B$_{3}$P$_{2}$As (Pmm2)
functional: v2-sregTM
theoretical widest gap in the density of states around E$_{F}$: 1.142 eV
theoretical HOMO-LUMO gap: 1.142 eV

CaSr$_{2}$O$_{3}$ (Fddd), Na$_{\mathrm{Ca}}$, 1 out of 4
functional: BLYP
theoretical widest gap in the density of states around E$_{F}$: 3.737 eV
theoretical HOMO-LUMO gap: 0.000 eV

ordered Ga$_{0.125}$Al$_{0.875}$N (Amm2)
functional: DD-r2SCANH
theoretical widest gap in the density of states around E$_{F}$: 5.211 eV
theoretical HOMO-LUMO gap: 5.211 eV

AlAsSe$_{3}$ (C2/m), V$_{\mathrm{Al}}^{×}$, cell size N$_{atoms}$ = 30
functional: rVV10
theoretical widest gap in the density of states around E$_{F}$: 0.486 eV
theoretical HOMO-LUMO gap: 0.019 eV

β-gallium selenide
functional: rMS-RPBEl
theoretical widest gap in the density of states around E$_{F}$: 1.293 eV
theoretical HOMO-LUMO gap: 1.293 eV
experiment: band gap 2.0 eV

ZnCd$_{5}$Se$_{2}$Te$_{4}$ (P3m1), V$_{\mathrm{Se}}^{×}$ (site 1 of 2), cell size N$_{atoms}$ = 48
functional: HSE06
theoretical widest gap in the density of states around E$_{F}$: 1.225 eV
theoretical HOMO-LUMO gap: 1.225 eV

AlGa$_{6}$P$_{3}$As$_{4}$ (Cm), Al$_{\mathrm{i}}^{×}$, cell size N$_{atoms}$ = 42
functional: PBEsol
remark: doubtful: a label or description may not fit the structure that was computed
theoretical widest gap in the density of states around E$_{F}$: 0.978 eV
theoretical HOMO-LUMO gap: 0.000 eV

HgCu$_{2}$Br$_{3}$I (Cm), V$_{\mathrm{Br}}^{×}$ (site 2 of 2), cell size N$_{atoms}$ = 35
functional: PBEsol
remark: doubtful: the moment doesn't fit the electron count, so bands are partly filled on this k-mesh
theoretical widest gap in the density of states around E$_{F}$: 0.555 eV
theoretical HOMO-LUMO gap: 0.000 eV